Q: What does PBEsol give for Mn₄CoPtNi₄ (P4/m) (remark: not the ground state)?
A: The unit-cell parameter a is 5.731 Å, the c-axis length is 3.537 Å, the crystal density is 10.13 g/cm3, the mean nearest-neighbor separation is 2.443 Å, the smallest first-neighbour distance of cobalt is 2.416 Å and the largest Co–ligand distance in the first coordination shell is 2.509 Å.

Q: What does PET-OMat-S (machine-learned potential) give for TiPt₈ (I4/mmm) (uniaxial strain ∥ [001]: +0.5%)?
A: The atomic volume is 15.5 Å3/atom.
In experiments on unstrained TiPt8 (I4/mmm), the volume is 14.96 Å³/atom (diffraction).

Q: What does HSE06+D3(BJ) give for Po₃P₂ (R3̄m) (remark: doubtful: it includes the strain energy of another functional's geometry)?
A: The formation energy per atom is 0.28 eV/atom.

Q: What does r2SCAN give for AuCo2Sn2 (Pmma)?
A: The atomic volume is 16.5 Å3/atom.

Q: What does MS2 give for WMoO₆ (R3m) (-1.5% biaxial (0001) strain at constant perpendicular cell length)?
A: The theoretical lowest direct band-gap energy E_dir is 2.167 eV.

Q: What does PBEsol give for Cs2H2Te (C2/c) (-1% biaxial strain in the (010) plane)?
A: The theoretical lowest direct band-gap energy E_dir is 2.855 eV.

Task: estimate the HSE06 result for SrO₂ (I4/mmm) (uniaxial strain ∥ [100]: -1%).
Answer: c-axis length 6.716 Å, crystal density 4.759 g/cm3, mean nearest-neighbor separation 1.844 Å, smallest first-neighbour distance of strontium 2.599 Å, largest Sr–ligand distance in the first coordination shell 2.625 Å and avg. transverse strain εT 0.270 %
Measurements on unstrained SrO2 (CaC2 type, I4/mmm) find c = 6.59 Å. Measurements on unstrained SrO2 (I4/mmm) find a density of 4.78 g/cm³.

Task: estimate the r²SCAN+D3(BJ) result for C6FI2N3O6 (C2).
Answer: theoretical lowest direct band-gap energy E_dir 2.280 eV

Task: estimate the PBEsol result for Y₂CoNi₄Si₃ (P4̄m2).
Answer: reflectivity at 589 nm 54.68 %, refractive index at a wavelength of 589 nm 2.366, optical extinction coefficient at a wavelength of 589 nm 3.091, refractive index at a wavelength of 193 nm 1.909 and optical extinction coefficient at a wavelength of 193 nm 1.917

Q: What does r2SCAN give for Cd₄SeSTe₂ (Aem2)?
A: The θD from elastic constants is 177.7 K.

Q: What does MACE-MPA-0 (machine-learned potential) give for Pt₂Pd₂Co₅ (C2/m)?
A: The bulk modulus K is 203 GPa.

Task: estimate the PBEsol result for Ba₃ZnO₄ (Amm2).
Answer: optical absorption threshold at 10 per micron 3.615 eV, reflectivity at 589 nm 15.19 %, refractive index at a wavelength of 589 nm 2.275, optical extinction coefficient at a wavelength of 589 nm 0.068, refractive index at a wavelength of 193 nm 1.821 and optical extinction coefficient at a wavelength of 193 nm 1.033